zincblende gallium antimonide (#216), at p = 2 GPa by PBEsol -> cell volume per atom 28 Å³/atom
AlCo2Nb (#123) by SevenNet-0 (machine-learned potential) -> cell volume per atom 13 Å³/atom
α-zirconium, at p = 3 GPa by PBE -> cell volume per atom 23 Å³/atom; vs lab value: Zr (P63/mmc) at ambient pressure: volume = 23.28 Å³/atom (diffraction)
GeNi2Si (#25) by PBEsol -> cell volume per atom 12 Å³/atom
rock-salt RbBr (Fm-3m), at 3 GPa by rSCAN -> cell volume per atom 36 Å³/atom; vs lab value: RbBr (Fm-3m) at ambient pressure: volume = 40.65 Å³/atom (diffraction)
cubic rubidium sulfide by MS2 -> cell volume per atom 39 Å³/atom; vs lab value: volume = 37.31 Å³/atom (diffraction)
wurtzite BAs (P63mc) by PBEsol -> cell volume per atom 14 Å³/atom; vs lab value: BAs (F-43m): volume = 13.63 Å³/atom (diffraction)
wurtzite zinc oxide, biaxial ε∥ = -1%, (0001) plane by r²SCAN -> cell volume per atom 12 Å³/atom; vs lab value: unstrained ZnO (P63mc): volume = 11.90 Å³/atom (293 K, diffraction)
cubic potassium tantalate by PET-OMAD-S (machine-learned potential) -> cell volume per atom 13 Å³/atom; vs lab value: volume = 12.69 Å³/atom (298 K, diffraction)
vanadium aluminum carbide MAX phase by r²SCAN -> cell volume per atom 12 Å³/atom
cristobalite-type boron phosphate (#82) by optB88-vdW -> cell volume per atom 10 Å³/atom; vs lab value: volume = 10.38 Å³/atom (diffraction)
hcp titanium, biaxial ε∥ = -1.6%, (0001) plane by MEAM (force field) -> cell volume per atom 17 Å³/atom; vs lab value: unstrained Ti (P63/mmc): volume = 17.66 Å³/atom (diffraction)